Calculated properties

At the DFT (r2SCAN) level, delta-NiIn (Pm-3m) shows a cell length a of 3.117 Å, a density of 9.513 g cm⁻³, a nearest-neighbor distance averaged over all atoms of 2.699 Å and an average distance from Ni to its 8 nearest neighbors of 2.699 Å. In experiments on it, a = 3.09 Å (β, CsCl type (B2), 50 at.% In).
At the DFT (r2SCAN) level, sodium hydride (#194) shows a cell length a of 3.318 Å, a length of lattice vector c of 5.856 Å, a density of 1.427 g cm⁻³, a nearest-neighbor distance averaged over all atoms of 2.411 Å and an average distance from Na to its 6 nearest neighbors of 2.411 Å. Measurements on NaH (rock-salt, Fm-3m) find a density of 1.4 g/cm³.
At the r2SCAN+D3(BJ) level, TaSe2 (R-3m) (+3% biaxial strain in the (0001) plane) shows a cell length a of 3.583 Å, a length of lattice vector c of 18.99 Å, a density of 7.995 g cm⁻³, a nearest-neighbor distance averaged over all atoms of 2.609 Å, a shortest center-to-vertex distance in the Se coordination polyhedron of 2.609 Å and a maximum first-shell Se–neighbour separation r_max of 2.609 Å. Experimentally, unstrained TaSe2 (3R, R-3m) has a = 3.428, c = 19.1 Å (phase reported at Ta excess x 0.03-0.25). Experimentally, unstrained TaSe2 (CdCl2 type, R-3m) has a density of 8.593 g/cm³ (powder, X-ray density).
According to DFT (r2SCAN), VIrRhZn (Imm2) has a cell length a of 3.991 Å, a lattice parameter b of 3.993 Å, a length of lattice vector c of 6.766 Å, a density of 12.68 g cm⁻³, a nearest-neighbor distance averaged over all atoms of 2.616 Å and an average distance from V to its 12 nearest neighbors of 2.685 Å.
According to DFT (r2SCAN), LaCo2BSi (I4mm) has a cell length a of 3.701 Å, a length of lattice vector c of 10.85 Å, a density of 6.609 g cm⁻³, a nearest-neighbor distance averaged over all atoms of 2.263 Å and an average distance from Si to its 4 nearest neighbors of 2.217 Å.
According to hybrid DFT (HSE06), GaAlIn4P2As4 (#8) (+1.5% (001) biaxial strain) has a cell length a of 22.02 Å, a lattice parameter b of 4.232 Å, a length of lattice vector c of 7.182 Å, a density of 4.841 g cm⁻³, a nearest-neighbor distance averaged over all atoms of 2.527 Å and a shortest center-to-vertex distance in the As coordination polyhedron of 2.471 Å.
At the hybrid DFT (HSE06) level, barium azide (#11) shows a cell length a of 5.476 Å, a lattice parameter b of 4.404 Å, a length of lattice vector c of 9.699 Å, a density of 3.183 g cm⁻³, a nearest-neighbor distance averaged over all atoms of 1.411 Å and a lattice parameter β (conventional cell) of 99.10 deg. As measured, it has a = 5.448, b = 4.399, c = 9.613 Å (single crystal, single-crystal X-ray diffraction, on the paper's own axes) and a density of 3.22 g/cm³.
At the DFT (PBEsol) level, Fe3Mn2 (#69) (at 3 gigapascals) shows a cell length a of 2.759 Å, a lattice parameter b of 3.903 Å, a length of lattice vector c of 19.69 Å, a density of 8.693 g cm⁻³, a nearest-neighbor distance averaged over all atoms of 2.377 Å and a shortest center-to-vertex distance in the Mn coordination polyhedron of 2.357 Å.
At the rVV10 level, WZnSe4 (#15) (at 1.5 gigapascals) shows a cell length a of 7.843 Å, a lattice parameter b of 16.91 Å, a length of lattice vector c of 5.819 Å, a density of 6.319 g cm⁻³, a nearest-neighbor distance averaged over all atoms of 2.442 Å and a shortest center-to-vertex distance in the Se coordination polyhedron of 2.385 Å.
According to DFT (r2SCAN), Cu2ZnSiS4 (Pmn21) (+1.5% uniaxial strain along [001]) has a cell length a of 7.286 Å, a lattice parameter b of 6.386 Å, a length of lattice vector c of 6.207 Å, a density of 4.011 g cm⁻³, a nearest-neighbor distance averaged over all atoms of 2.205 Å and a shortest center-to-vertex distance in the Zn coordination polyhedron of 2.326 Å. When Cu2ZnSiS4 (Pmn21) is measured, a = 7.437, b = 6.4, c = 6.139 Å (single crystal, 296 K, single-crystal X-ray diffraction, on the paper's own axes). When unstrained Cu2ZnSiS4 (orthorhombic, Pmn21) is measured, the density is 3.964 g/cm³ (calculated from X-ray cell).
At the DFT (r2SCAN) level, brownmillerite In2Sr2O5 (-0.8% uniaxial deformation along [100]) shows a cell length a of 15.73 Å, a lattice parameter b of 6.085 Å, a length of lattice vector c of 5.850 Å, a density of 5.750 g cm⁻³, a nearest-neighbor distance averaged over all atoms of 2.163 Å and a shortest center-to-vertex distance in the O coordination polyhedron of 2.024 Å. When In2Sr2O5 (Ima2) is measured, a = 15.84, b = 6.049, c = 5.81 Å (diffraction, on the paper's own axes).
According to hybrid DFT (HSE06), CsScS2 (P63/mmc) (-3% uniaxial strain along [1-100]) has a cell length a of 3.801 Å, a length of lattice vector c of 15.91 Å, a density of 3.959 g cm⁻³, a nearest-neighbor distance averaged over all atoms of 2.792 Å, a shortest center-to-vertex distance in the S coordination polyhedron of 2.588 Å and a maximum first-shell S–neighbour separation r_max of 2.630 Å.
According to DFT (r2SCAN), PtMoTi4 (#123) has a cell length a of 3.184 Å, a length of lattice vector c of 9.469 Å, a density of 8.347 g cm⁻³, a nearest-neighbor distance averaged over all atoms of 2.712 Å and an average distance from Pt to its 8 nearest neighbors of 2.726 Å.
At the hybrid DFT (HSE06) level, VInCaF6 (#149) (-2.25% uniaxial deformation along [0001]) shows a cell length a of 5.750 Å, a density of 3.249 g cm⁻³, a nearest-neighbor distance averaged over all atoms of 2.079 Å, a shortest center-to-vertex distance in the Ca coordination polyhedron of 2.270 Å, a maximum first-shell Ca–neighbour separation r_max of 2.270 Å and an average lateral strain of 0.416 %.
At the DFT (r2SCAN) level, ordered NbAs0.5P0.5 (#8) shows a cell length a of 12.09 Å, a lattice parameter b of 3.394 Å, a length of lattice vector c of 6.808 Å, a density of 7.220 g cm⁻³, a nearest-neighbor distance averaged over all atoms of 2.559 Å and a lattice parameter β (conventional cell) of 106.2 deg.
According to hybrid DFT (HSE06), Pt2CsFr3H4 (#38) (+1.5% (100) biaxial strain) has a cell length a of 6.374 Å, a lattice parameter b of 6.517 Å, a length of lattice vector c of 13.89 Å, a density of 6.887 g cm⁻³, a nearest-neighbor distance averaged over all atoms of 2.279 Å and a shortest center-to-vertex distance in the Fr coordination polyhedron of 3.192 Å.
According to DFT (r2SCAN), NaAlI4 (I-4) has a cell length a of 7.195 Å, a density of 3.255 g cm⁻³ and a nearest-neighbor distance averaged over all atoms of 2.646 Å.
At the DFT (r2SCAN) level, CoSi (Pnma) (+2.4% biaxial strain in the (001) plane) shows a cell length a of 5.376 Å, a lattice parameter b of 2.963 Å, a length of lattice vector c of 5.869 Å, a density of 6.184 g cm⁻³, a nearest-neighbor distance averaged over all atoms of 2.285 Å and a shortest center-to-vertex distance in the Co coordination polyhedron of 2.285 Å. Experiment gives unstrained CoSi (P213) a density of 6.56 g/cm³ (300 K).
According to DFT (r2SCAN), magnesium telluride (#59) has a cell length a of 4.560 Å, a lattice parameter b of 14.07 Å, a length of lattice vector c of 6.747 Å, a density of 3.497 g cm⁻³ and a nearest-neighbor distance averaged over all atoms of 2.786 Å. In the lab, MgTe (wurtzite, P63mc) shows a density of 3.85 g/cm³.
At the DFT (r2SCAN) level, WV2Si6 (#21) shows a cell length a of 4.577 Å, a lattice parameter b of 7.901 Å, a length of lattice vector c of 6.375 Å, a density of 6.544 g cm⁻³ and a nearest-neighbor distance averaged over all atoms of 2.477 Å.
According to DFT (r2SCAN), SnCa4Te5 (#139) has a cell length a of 4.511 Å, a length of lattice vector c of 32.01 Å, a density of 4.677 g cm⁻³ and a nearest-neighbor distance averaged over all atoms of 3.189 Å.
According to DFT (r2SCAN), ordered CdS0.5Se0.5 (#160) (+1.5% (0001) biaxial strain) has a cell length a of 4.311 Å, a length of lattice vector c of 20.57 Å, a density of 5.054 g cm⁻³, a nearest-neighbor distance averaged over all atoms of 2.587 Å, a shortest center-to-vertex distance in the S coordination polyhedron of 2.553 Å and a maximum first-shell S–neighbour separation r_max of 2.595 Å.
According to DFT (r2SCAN), ScSbO4 (Cmmm) (-1.6% uniaxial strain along [010]) has a cell length a of 6.605 Å, a lattice parameter b of 6.777 Å, a length of lattice vector c of 3.153 Å, a density of 5.429 g cm⁻³, a nearest-neighbor distance averaged over all atoms of 1.994 Å and a shortest center-to-vertex distance in the Sb coordination polyhedron of 1.945 Å.
According to DFT (r2SCAN), tetraindium tritelluride (#166) has a cell length a of 4.359 Å, a length of lattice vector c of 39.18 Å, a density of 6.508 g cm⁻³ and a nearest-neighbor distance averaged over all atoms of 3.078 Å.